Calculated properties

When GeGa (I-4m2) is calculated with PET-OMAD-S (machine-learned potential), the atomic volume is 18.1 A^3/atom.
When WTiMo2Te8 (P3m1) is calculated with LDA (remark: doubtful: it includes the strain energy of another functional's geometry), the ΔE_f is -0.31 eV per atom.
When a freestanding sheet of SnPtS4 is calculated with HSE06, the calculated min. direct gap is 2.700 eV.
We ran MACE-MPA-0 (machine-learned potential) on GdGaGe (P-6m2) and found that its second-order elastic constant C44 is 65.19 GPa, its polycrystalline Poisson's ratio ν (Hill average) is 0.251, its longitudinal sound speed in the polycrystalline material is 4.189 km s⁻¹, its polycrystalline transverse sound velocity is 2.417 km s⁻¹ and its Debye temperature from elastic constants is 288.6 K.
We ran revPBE on SnSi2 (P3m1) (remark: doubtful: it includes the strain energy of another functional's geometry) and found that its ΔE_f is 0.20 eV per atom.
When α-trimagnesium diantimonide is calculated with vdW-DF-C09 (remark: without LO-TO splitting), the top zone-centre optical mode is 258 cm-1.
When SnZnO2 (P4/nmm) is calculated with LDA, the harmonic average of the effective mass of holes over crystal directions is 0.604 m₀.
We ran r2SCAN on ReSnS2Te2 (Imm2) (biaxial ε_∥ = -0.5%, (100) plane) and found that its largest Te–ligand distance in the first coordination shell is 3.064 angstrom and its relative change in the (100) interplanar spacing is 0.179 %.
When ordered ZnSe0.8Te0.2 (I-4m2) is calculated with r2SCAN, the harmonic average of the effective mass of holes over crystal directions is 0.296 m₀.
When Nb4MnS8 (P63/mmc) is calculated with HSEsol (remark: not the ground state), the calculated band-gap energy is 0.00 eV.
When ordered GeS0.25Se0.75 (Pm) (+1% uniaxial strain parallel to [001]) is calculated with GLLB-SC (remark: doubtful), the harmonic average of the effective mass of holes over crystal directions is 0.624 m₀.
We ran r2SCAN on B2 RhAl (Pm-3m) and found that its lattice constant a is 2.978 angstrom, its mass per unit volume is 8.169 g/cm^3 and its average nearest-neighbor distance is 2.579 angstrom. In the lab, it shows a = 2.986 Å (CsCl type) and a density of 8.1 g/cm³ (X-ray).
When Pb3S2Se (P-3m1) (+0.75% uniaxial strain along [0001]) is calculated with PBE, the minimum optical phonon frequency ω_min at the Γ point (imaginary modes negative) is 18.70 cm-1.
When TaTiCo6 (P-6m2) is calculated with PET-OMat-S (machine-learned potential), the G_VRH is 89.49 GPa, the E_Hill is 234.7 GPa, the second-order elastic constant C11 is 341.8 GPa, the second-order elastic constant C12 is 164.8 GPa, the second-order elastic constant C13 is 124.3 GPa and the second-order elastic constant C33 is 356.6 GPa.
We ran PBEsol on NbTiSi4 (F222) and found that its DOS within ~0.2 eV of E_F is 0.257 states/eV per atom.
We ran HSEsol on CaNiSi2O6 (C2/c) and found that its total magnetic moment per atom is 0.20 μ_B/atom.
We ran PBE on Mg2GaAl3O8 (C2/m) (remark: without LO-TO splitting) and found that its top zone-centre optical mode is 723 cm-1.
When BaSrTi2O6 (BST 50/50) (P4/mmm) is calculated with PBEsol, the calculated band-gap energy is 1.80 eV. In experiments on Ba0.5Sr0.5TiO3 (alloy, Pm-3m), the optical gap is 3.05 eV (film, spin-coated at 5500 rpm on Si(100), annealed 850 C, reflectance Tauc plot).
We ran PBEsol on Ga4TeSeS2 (Ama2) and found that its ΔE_f is -0.39 eV per atom.
When HfSc3N4 (Pm-3m) (+3% uniaxial strain parallel to [001]) is calculated with PBE (remark: without LO-TO splitting), the top zone-centre optical mode is 527 cm-1.
When In2GaAlSb4 (Cm) is calculated with PBE+D3, the bulk modulus is 46 GPa.
When MgMnTe2 (P-4m2) is calculated with PET-OMat-S (machine-learned potential), the atomic volume is 33.2 A^3/atom.
When InGaO3 (I4/mcm) is calculated with r2SCAN, the conduction-band effective mass is 0.18 m₀.
When Pb2BiVO6 (P4/mmm) is calculated with PBE (remark: not the ground state), the DOS within ~0.2 eV of E_F is 0.100 states/eV per atom, the spin polarisation of the electronic states near the Fermi level is 46.69 % and the largest atomic spin magnetic moment is 1.139 Bohr magnetons.
We ran PBEsol on FeNiP2I2 (Pm) (at 6 GPa) and found that its DOS within ~0.2 eV of E_F is 0.549 states/eV per atom.
We ran rev-vdW-DF2 on SnS (stannous sulfide) (P4/nmm) (remark: doubtful: the cell is unstable against strain in DFT) and found that its second-order elastic constant C11 is 30.33 GPa, its second-order elastic constant C12 is 65.32 GPa, its second-order elastic constant C13 is 17.68 GPa, its second-order elastic constant C33 is 26.15 GPa and its second-order elastic constant C44 is 8.29 GPa.
When Ca2ZrTiO6 (P4/mmm) is calculated with PBEsol (remark: doubtful: it includes the strain energy of another functional's geometry), the ΔE_f is -3.19 eV per atom.
When ordered FeSe0.25Te0.75 (P-6m2) is calculated with PET-OMat-S (machine-learned potential) (remark: without LO-TO splitting), the top zone-centre optical mode is 183 cm-1.
When Cd3PAs (Pmm2) is calculated with PET-OMAD-S (machine-learned potential), the ΔE_f is 0.04 eV per atom.
When W2Si3Ge (Amm2) (+1.6% biaxial strain in the (001) plane) is calculated with r2SCAN, the calculated band-gap energy is 0.00 eV.
We ran MACE-MPA-0 (machine-learned potential) on LuF3 (lutetium(III) fluoride) (P-3c1) (+1.2% uniaxial strain parallel to [0001]) and found that its E_strained − E_unstrained is 0.921 meV/atom and its σ_uniaxial (tensile > 0) is 2.179 GPa.
We ran PET-OMat-S (machine-learned potential) on CdBiS2Cl (Pnma) (biaxial ε_∥ = -1%, (100) plane) and found that its atomic volume is 24.7 A^3/atom. Experimentally, unstrained CdBiS2Cl (Pnma) has a volume of 23.76 Å³/atom (293 K, diffraction).